Simulation summary

Crystal	Symmetry	measured	Functional	Remark	Result
Zr5GaBi	P21/m	-	DFT (r2SCAN)	the magnetic order is undecided	largest local moment 0.16 μB; μ_0M_s 0.01 T; absolute spin polarisation at the Fermi level 2 %; energetic preference for ferromagnetism over the lowest-lying alternative ordering 0.0 meV per magnetic atom
SnIr2O7	P21/c	-	r2SCAN+rVV10	-	largest local moment 0.29 μB; μ_0M_s 0.00 T; absolute spin polarisation at the Fermi level 0.00 %; energetic preference for ferromagnetism over the lowest-lying alternative ordering -20 meV per magnetic atom
monoclinic Cu1 Fe5 O8	No. 13	Cu0.5Fe2.5O4 (alloy, Fd-3m): saturation moment per atom = 0.7143 μB (10 K, saturation magnetization)	hybrid DFT (HSE06)	-	largest local moment 3.99 μB; μ_0M_s 0.00 T; energetic preference for ferromagnetism over the lowest-lying alternative ordering -184 meV per magnetic atom
MgMnV(PO4)2F2	P-1	-	r2SCAN+U	-	largest local moment 4.16 μB; μ_0M_s 0.00 T; energetic preference for ferromagnetism over the lowest-lying alternative ordering -2 meV per magnetic atom
orthorhombic Bi1 O4 Ru1	No. 33	-	DFT (r2SCAN)	-	largest local moment 1.35 μB; μ_0M_s 0.00 T; energetic preference for ferromagnetism over the lowest-lying alternative ordering -164 meV per magnetic atom
hexagonal Co1 Mo1 N2	No. 194	-	DFT (r2SCAN)	the magnetic order is undecided	largest local moment 2.37 μB; μ_0M_s 0.00 T
Rh2FeIn	Fm-3m	-	DFT (r2SCAN)	-	largest local moment 3.49 μB; μ_0M_s 0.88 T; absolute spin polarisation at the Fermi level 62 %; energetic preference for ferromagnetism over the lowest-lying alternative ordering 111 meV per magnetic atom
triclinic Ga1 Mo3 O6	No. 1	-	DFT (r2SCAN)	the magnetic order is undecided	largest local moment 0.26 μB; μ_0M_s 0.00 T; absolute spin polarisation at the Fermi level 28 %; energetic preference for ferromagnetism over the lowest-lying alternative ordering -2 meV per magnetic atom